Task: estimate the r²SCAN result for alpha-Ti₃AlC₂.
Answer: atomic volume 12.7 Å³ per atom

Q: What does r²SCAN give for Er₂NiGe (P2₁/m, monoclinic)?
A: The atomic volume is 20.8 Å³ per atom.

Experimentally, BaGa(BO3)F2 (P63/m) has a volume of 12.54 Å³/atom (diffraction).
Q: What does r²SCAN give for BaGa(BO3)F2 (P63/m)?
A: The atomic volume is 12.4 Å³ per atom.

As measured, NiSeO4 (Cmcm) has a volume of 11.58 Å³/atom (diffraction).
Task: estimate the r²SCAN+U result for NiSeO4 (Cmcm).
Answer: atomic volume 11.7 Å³ per atom

Experiment gives Ca2Pt3Al9 (Cmcm) a volume of 16.90 Å³/atom (293 K, diffraction).
Task: estimate the r²SCAN result for Ca2Pt3Al9 (Cmcm).
Answer: atomic volume 16.9 Å³ per atom

When MnNb2O6 (Pbcn) is measured, the volume is 11.73 Å³/atom (diffraction).
Q: What does r²SCAN+U give for MnNb2O6 (Pbcn)?
A: The atomic volume is 11.8 Å³ per atom.

Task: estimate the r²SCAN result for Ce₅N₄F (C2/m, monoclinic).
Answer: atomic volume 16.6 Å³ per atom

Experimentally, KCuO (I4/mmm) has a volume of 19.82 Å³/atom (diffraction).
Task: estimate the r²SCAN result for KCuO (I4/mmm).
Answer: atomic volume 19.5 Å³ per atom

Task: estimate the optB86b-vdW result for CuTl2P (R3m).
Answer: atomic volume 24.4 Å³ per atom

Q: What does r²SCAN give for ScHfGe₄ (Amm2, orthorhombic)?
A: The atomic volume is 18.1 Å³ per atom.

Task: estimate the HSE06+D3 result for CdAlSbTe (R3m, rhombohedral).
Answer: atomic volume 30.5 Å³ per atom

Task: estimate the HSE result for CaZr₄O₉ (P4/n, tetragonal).
Answer: atomic volume 12.0 Å³ per atom

Q: What does r²SCAN give for B2 TiCo (Pm-3m, cubic)?
A: The atomic volume is 13.3 Å³ per atom.

Q: What does r²SCAN give for AlGeP (P3m1, trigonal)?
A: The atomic volume is 21.4 Å³ per atom.

Q: What does HSE give for Cu₂MgSiTe₄ (I-4, tetragonal)?
A: The atomic volume is 28.1 Å³ per atom.

Q: What does r²SCAN give for Hf₃C₂N (P-3m1, trigonal)?
A: The atomic volume is 12.2 Å³ per atom.

Task: estimate the r²SCAN result for Y2O2Se (P-3m1).
Answer: atomic volume 17.3 Å³ per atom

In the lab, BaSnSi3O9 (P-6c2) shows a volume of 13.77 Å³/atom (diffraction).
Task: estimate the r²SCANh result for BaSnSi₃O₉ (P-6c2, hexagonal).
Answer: atomic volume 13.9 Å³ per atom

Experiment gives La2MgTiO6 (P21/c) a volume of 12.10 Å³/atom (diffraction).
Q: What does r²SCAN give for La₂MgTiO₆ (P2₁/c, monoclinic)?
A: The atomic volume is 12.2 Å³ per atom.

Q: What does r²SCAN+U give for BaZnV₂O₇ (P2₁/c, monoclinic)?
A: The atomic volume is 14.2 Å³ per atom.

When MnO2 (P42/mnm) is measured, the volume is 9.30 Å³/atom (diffraction).
Task: estimate the r²SCAN result for β-MnO2 (P42/mnm).
Answer: atomic volume 9.2 Å³ per atom

Q: What does r²SCAN give for Pd₈AuTe₂ (Pnma, orthorhombic)?
A: The atomic volume is 16.6 Å³ per atom.

Task: estimate the rev-vdW-DF2 result for YAlC (Cmcm).
Answer: atomic volume 17.7 Å³ per atom

Q: What does PBE0 give for Ca₂Al₆O₁₁ (Pnnm, orthorhombic)?
A: The atomic volume is 11.4 Å³ per atom.

Task: estimate the r²SCAN+U result for Mg₃Fe₄V₆O₂₄ (P-1, triclinic).
Answer: atomic volume 12.5 Å³ per atom

Q: What does r²SCAN give for kagome Fe₃Sn₂?
A: The atomic volume is 16.4 Å³ per atom.

Measurements on LiCN (Pnma) find a volume of 17.69 Å³/atom (diffraction).
Q: What does r²SCANh give for LiCN (Pnma)?
A: The atomic volume is 17.4 Å³ per atom.

Task: estimate the r²SCAN result for Sc4CSb2 (I4/mmm).
Answer: atomic volume 20.9 Å³ per atom

Q: What does r²SCAN+rVV10 give for ScZr3 (Pm-3m)?
A: The atomic volume is 23.2 Å³ per atom.

Task: estimate the r²SCAN+rVV10 result for La₃Cu₂Sn₂ (Immm, orthorhombic).
Answer: atomic volume 27.2 Å³ per atom

Q: What does GGA-PBEsol give for alpha-Co₃Sn₂?
A: The atomic volume is 14.3 Å³ per atom.

Q: What does r²SCAN give for YMg₂Au₃ (P-3m1, trigonal)?
A: The atomic volume is 19.7 Å³ per atom.